Ca3Al2O6 (space group No. 139), (101) surface plane, 7.2-Å-thick slab
functional: HISS
theoretical band-gap energy: 5.1 eV

NaAgIn2Te4 (space group No. 121)
functional: hybrid DFT (HSE06)
theoretical band-gap energy: 1.1 eV

perovskite CaIrO3
functional: DFT (PBEsol)
theoretical band-gap energy: 0.0 eV
experimental value: CaIrO3 (post-perovskite, Cmcm): band gap 0.34 eV (resistivity)

BaNiSb (space group No. 198)
functional: DFT (PBEsol)
theoretical band-gap energy: 0.0 eV

Ga2TeSe4 (space group No. 12)
functional: HSE06+D3(BJ)
theoretical band-gap energy: 1.7 eV

LiGaSi2O6 clinopyroxene (space group No. 15), (001) surface plane, 5.0-Å-thick slab
functional: hybrid DFT (HSE06)
theoretical band-gap energy: 3.6 eV

AgCuSb (space group No. 129), (001) surface plane, 12.6-Å-thick slab
functional: DFT (r2SCAN)
theoretical band-gap energy: 0.0 eV

Ni2CuAl2 (space group R3m), (11-20) surface, 9.3 Å film
functional: hybrid DFT (HSE06)
theoretical band-gap energy: 0.0 eV

In2Al6AsPSb6 (space group Cm)
functional: DFT (PBEsol)
theoretical band-gap energy: 0.1 eV

Al2In2SbTe3 (space group No. 44)
functional: WC
theoretical band-gap energy: 0.0 eV

MgZr3 (space group No. 166), (11-20) surface plane, 12.7-Å-thick slab
functional: DFT (PBEsol)
theoretical band-gap energy: 0.0 eV

Sr2NiCu (space group No. 194), (10-10) surface plane, 7.2-Å-thick slab
functional: DFT (PBEsol)
theoretical band-gap energy: 0.0 eV

Fr2Na3Br5 (space group C2/m), (010) surface, 4.7 Å film
functional: hybrid DFT (HSE06)
theoretical band-gap energy: 4.9 eV

BaCdS2O8 (space group No. 2)
functional: DD-RSH-CAM
theoretical band-gap energy: 9.0 eV

Bi5AsSb2Se4Te8 (space group No. 6)
functional: B1WC
theoretical band-gap energy: 0.9 eV

LaRhIn2 (space group No. 63), (001) surface plane, 4.0-Å-thick slab
functional: r2SCAN+SOC
theoretical band-gap energy: 0.0 eV

Ta2Co3Au2 (space group No. 166), (0001) surface plane, 13.3-Å-thick slab
functional: BEEF-vdW
theoretical band-gap energy: 0.0 eV

GaAl3P2Sb2 (space group No. 8), (010) surface plane, 10.3-Å-thick slab
functional: HISS
theoretical band-gap energy: 1.6 eV

Mo2S3Te (space group C2/m)
functional: r2SCAN+D3(BJ)-ATM
theoretical band-gap energy: 0.7 eV

CoRhTe2Br2 (space group No. 6)
functional: r2SCAN+rVV10
theoretical band-gap energy: 1.0 eV

LaB4C4 (space group No. 187)
functional: HSE12
theoretical band-gap energy: 0.0 eV

Hf2TaIr (space group No. 123)
functional: HSEsol
theoretical band-gap energy: 0.0 eV

Ge2Si (space group P-3m1), (10-10) surface, 10.3 Å film, hydrogen-capped
functional: hybrid DFT (HSE06)
theoretical band-gap energy: 1.7 eV

Mn5FeCo4 (space group No. 123), (110) surface plane, 4.0-Å-thick slab
functional: PBEsol+SOC
theoretical band-gap energy: 0.0 eV

Cu5Ge (space group C2/m)
functional: hybrid DFT (HSE06)
theoretical band-gap energy: 0.0 eV

MnRhCoGa (space group No. 216)
functional: hybrid DFT (HSE06)
theoretical band-gap energy: 0.0 eV

RuCo3 (space group P-3m1), (10-10) surface, 8.9 Å film
functional: DFT (r2SCAN)
theoretical band-gap energy: 0.0 eV

Te4O6ClF3 (space group No. 1)
functional: HSE06+D3
theoretical band-gap energy: 4.5 eV

CoAl6 (space group P-1)
functional: vdW-DF3-opt2
theoretical band-gap energy: 0.0 eV

Ir2PdSn4 (space group No. 166), (10-11) surface plane, 7.2-Å-thick slab
functional: r2SCAN+D3(BJ)-ATM
theoretical band-gap energy: 0.0 eV

Mg2Y2Cu (space group No. 72), (100) surface plane, 6.4-Å-thick slab
functional: DFT (r2SCAN)
theoretical band-gap energy: 0.0 eV

BaCu (space group R-3m), (11-20) surface, 8.7 Å film
functional: hybrid DFT (HSE06)
theoretical band-gap energy: 0.0 eV